Calculations on chalcopyrite AgInSe2 (I-42d, #122) (+2% (001) biaxial strain) with LDA yield a volume of 27 Å³/atom. In experiments on unstrained AgInSe2 (I-42d), the volume is 27.27 Å³/atom (diffraction).
With SevenNet-l3i5 (machine-learned potential), we obtain for Sc5InN6 (Cmmm, #65) (+1% (100) biaxial strain) a volume of 12 Å³/atom.
Calculations on rhombohedral In2O3 with MACE-MPA-0 (machine-learned potential) yield a volume of 13 Å³/atom. Experiment gives it a volume of 12.61 Å³/atom (diffraction).
Calculations on LaVO3 (Pnma, #62) (spin-polarized, FM) with PBE yield a volume of 12 Å³/atom. As measured, LaVO3 (Pnma) has a volume of 12.11 Å³/atom (diffraction).
Calculations on InSn (P63/mmc, #194) with MACE-MPA-0 (machine-learned potential) yield a volume of 30 Å³/atom.
With PBEsol, we obtain for ZrMoN2 (P-3m1, #164) a volume of 11 Å³/atom.
Calculations on simple cubic Bi (Pm-3m, #221) with MACE-MPA-0 (machine-learned potential) yield a volume of 35 Å³/atom. As measured, Bi (R-3m) has a volume of 35.38 Å³/atom (diffraction).
Calculations on PbCdSn2S4 (C2/m, #12) (-1.5% (100) biaxial strain) with LDA yield a volume of 22 Å³/atom.